First-principles data

Task: estimate the PET-OMAD-S (machine-learned potential) result for LiRhPtBi [F4̄3m] (remark: without LO-TO splitting).
Answer: highest zone-center phonon 348 cm-1

Task: estimate the PBE+D3(BJ) result for HfSSe [P3m1] ((0001)-plane biaxial strain: -1.2%) (remark: without LO-TO splitting).
Answer: highest zone-center phonon 312 cm-1

Q: What does PET-OMat-S (machine-learned potential) give for Mn6GaAl [Cmmm] (remark: without LO-TO splitting)?
A: The highest zone-center phonon is 363 cm-1.

Task: estimate the MACE-MPA-0 (machine-learned potential) result for NbZrGe₂O₈ [I4̄m2] (remark: without LO-TO splitting).
Answer: highest zone-center phonon 820 cm-1

Task: estimate the DFT-LDA result for ordered InP₀.₅Sb₀.₅ [P4̄m2] (remark: without LO-TO splitting).
Answer: highest zone-center phonon 286 cm-1

Q: What does MACE-MPA-0 (machine-learned potential) give for CdV₂Se₄ [Fd3̄m] (remark: without LO-TO splitting)?
A: The highest zone-center phonon is 224 cm-1.

Q: What does r2SCAN meta-GGA give for loellingite iron diarsenide (remark: without LO-TO splitting)?
A: The highest zone-center phonon is 338 cm-1.

Task: estimate the Stillinger-Weber (force field) result for ordered Hg₀.₂₅Zn₀.₇₅S₀.₅Se₀.₅ [P3m1] (remark: without LO-TO splitting).
Answer: highest zone-center phonon 450 cm-1

Task: estimate the revPBE result for AgAl [P-6m2] (remark: without LO-TO splitting).
Answer: highest zone-center phonon 239 cm-1

Task: estimate the DFT (PBE) result for ordered Hg₀.₅Zn₀.₅Te [R3m] ((112̄0)-plane biaxial strain: +2.4%) (remark: without LO-TO splitting).
Answer: highest zone-center phonon 152 cm-1

Q: What does DFT (PBEsol) give for wurtzite zinc sulphide (remark: without LO-TO splitting)?
A: The highest zone-center phonon is 337 cm-1.
In the lab, ZnS (F-43m) shows a highest zone-centre phonon of 277.5 cm⁻¹ (16 K, Raman scattering).

Q: What does MACE-MPA-0 (machine-learned potential) give for CoRuSn₄ [P4/mmm] (remark: without LO-TO splitting)?
A: The highest zone-center phonon is 169 cm-1.